Computed values

Task: estimate the AM05 result for orthorhombic copper zinc silicon sulfide [#31].
Answer: V/N 17.7 Å^3/atom
Measurements on it find a volume of 18.26 Å³/atom (296 K, diffraction).

Q: What does TM give for B2 ruthenium monosilicide?
A: The V/N is 12.4 Å^3/atom.

Task: estimate the PET-MAD-S 1.6 (machine-learned potential) result for cubic V$_{2}$RbCsAs$_{4}$ [#216].
Answer: shear modulus (VRH average) 3.23 GPa, E$_{VRH}$ 9.44 GPa, elastic modulus C$_{11}$ 47.02 GPa, elastic modulus C$_{12}$ 40.55 GPa, elastic modulus C$_{44}$ 3.22 GPa and Voigt-Reuss-Hill Poisson ratio ν$_{VRH}$ 0.463

Task: estimate the DFT-r2SCAN result for tetragonal calcium nickel nitride [#131] (remark: doubtful: two programs disagree under PBEsol).
Answer: ω$_{p}$ ∥ c 0.810 eV and ρ$_{0λ}$ along c 345.9 10⁻¹⁶ Ω m²

Q: What does DFT-r2SCAN give for rhombohedral IrLaH$_{6}$ [#166]?
A: The static k value is 26.8.

Task: estimate the PET-OMAD-S (machine-learned potential) result for tetragonal Pd$_{2}$W [#139].
Answer: V/N 14.8 Å^3/atom

Task: estimate the DFT-r2SCAN result for rhombohedral TaAg$_{3}$S$_{3}$Te [#160].
Answer: V/N 29.0 Å^3/atom

Q: What does DFT-HSE06 give for cubic PtMoNb$_{6}$ [#200]?
A: The formation energy per atom is -0.27 eV/atom.

Task: estimate the AM05 result for Ba3SnS4 [Pmm2].
Answer: Debye temperature from elastic constants 236.8 K

Q: What does DFT-r2SCAN give for orthorhombic HfNa$_{2}$Li$_{2}$Te$_{4}$ [#21]?
A: The crystal density is 2.590 g/cm^3, the average distance from each atom to its closest neighbor is 2.741 Å, the a is 7.643 Å, the b is 16.14 Å, the unit-cell parameter c is 7.785 Å and the average Li-site bond length (14 nearest neighbors) is 4.634 Å.

Task: estimate the HSE03 result for rhombohedral CdSiF$_{6}$ [#148].
Answer: frequency of the lowest Γ-point optical mode (negative values denote imaginary frequencies) 87.79 cm^-1

Q: What does r²SCANh give for hexagonal InFrTe$_{2}$ [#194] (using the FrLuTe$_{2}$ cell parameters)?
A: The calculated E$_{g}$ (direct) is 1.382 eV.

Q: What does r²SCAN+D3(BJ) give for Ti3S3Se2Te [R3] (+2.4% uniaxial strain along [0001])?
A: The near-Fermi-level density of states (DOS, window half-width ≈ 0.2 eV) is 0.274 states/eV per atom, the strain-induced change in total energy is 1.359 meV per atom and the uniaxial tensile stress (negative in compression) is 0.789 GPa.

Q: What does DFT (LDA) give for orthorhombic Hg$_{4}$SSe$_{2}$Te [#25]?
A: The shear modulus (VRH average) is 14.90 GPa, the E$_{VRH}$ is 41.02 GPa, the Voigt-Reuss-Hill Poisson ratio ν$_{VRH}$ is 0.376, the polycrystalline P-wave velocity is 3.039 km s⁻¹, the transverse sound velocity v$_{t}$ of the polycrystalline aggregate is 1.353 km s⁻¹ and the Debye temperature from elastic constants is 148.7 K.

Q: What does PET-OMAD-S (machine-learned potential) give for In2AsSb [P3m1]?
A: The elastic modulus C$_{44}$ is 17.87 GPa, the Voigt-Reuss-Hill Poisson ratio ν$_{VRH}$ is 0.307, the empirically estimated Vickers hardness is 3.011 GPa, the polycrystalline P-wave velocity is 3.566 km s⁻¹, the transverse sound velocity v$_{t}$ of the polycrystalline aggregate is 1.881 km s⁻¹ and the Debye temperature from elastic constants is 198.4 K.

Q: What does DFT-PBEsol give for tetragonal silver aluminium selenide [#84]?
A: The bulk modulus B is 11 GPa.

Task: estimate the MS0 result for cubic BSbO$_{4}$ [#216].
Answer: calculated E$_{g}$ (direct) 2.709 eV

Q: What does r²SCAN+D3(BJ) give for monoclinic AlKS$_{2}$ [#15] (remark: doubtful: it includes the strain energy of another functional's geometry)?
A: The formation energy per atom is -1.56 eV/atom.

Task: estimate the DFT-PBEsol result for orthorhombic Li$_{2}$CsSb [#59].
Answer: a 4.779 Å, b 7.426 Å, unit-cell parameter c 6.939 Å, crystal density 3.622 g/cm^3 and average distance from each atom to its closest neighbor 2.993 Å

Q: What does DFT-r2SCAN give for rhombohedral ZnBeSeTe [#160] (uniaxial [1$\bar{1}$00] strain of +4.5%)?
A: The V/N is 23.2 Å^3/atom.

Task: estimate the PET-OMat-S (machine-learned potential) result for hexagonal ZnCdCs$_{2}$P$_{2}$ [#187].
Answer: formation energy per atom -0.33 eV/atom

Q: What does DFT-r2SCAN give for Rb2TaF4 [I4/mmm] (on the lattice of Rb2VF4)?
A: The calculated bandgap is 0.00 eV.

Task: estimate the DFT (LDA) result for Sr3HgF8 [Pm-3m].
Answer: polycrystalline P-wave velocity 4.831 km s⁻¹, transverse sound velocity v$_{t}$ of the polycrystalline aggregate 2.331 km s⁻¹ and Debye temperature from elastic constants 317.8 K

Task: estimate the GAM result for chalcopyrite-type zinc tin antimonide.
Answer: frequency of the lowest Γ-point optical mode (negative values denote imaginary frequencies) 49.99 cm^-1

Task: estimate the DFT-HSE06 result for trigonal Ge3 S1 Se1 Te4 [P3m1] (remark: doubtful: it includes the strain energy of another functional's geometry).
Answer: formation energy per atom 0.14 eV/atom

Task: estimate the DFT-PBEsol result for trigonal WMoNaK$_{3}$O$_{8}$ [#156] (remark: without LO-TO splitting).
Answer: highest optical phonon frequency at Γ 942 cm^-1

Q: What does DFT-HSE06 give for Ti3Ni [P4/mmm]?
A: The calculated bandgap is 0.00 eV.

Task: estimate the DFT-PBEsol result for orthorhombic PdPtAgHf [#47].
Answer: calculated bandgap 0.00 eV

Task: estimate the evGW0@PBEsol result for NaHf2N3 [P-3m1].
Answer: calculated bandgap 2.89 eV

Task: estimate the HISS result for tetragonal Cu$_{8}$Ru [#139] (at p = 12 GPa).
Answer: near-Fermi-level density of states (DOS, window half-width ≈ 0.2 eV) 0.271 states/eV per atom

Task: estimate the DFT (LDA) result for trigonal ZnPb$_{2}$I$_{6}$ [#162] (using the Pb$_{2}$CdI$_{6}$ cell parameters).
Answer: calculated bandgap 2.03 eV

Q: What does SOGGA give for HfTaNbC3 [P4mm]?
A: The formation energy per atom is -0.78 eV/atom.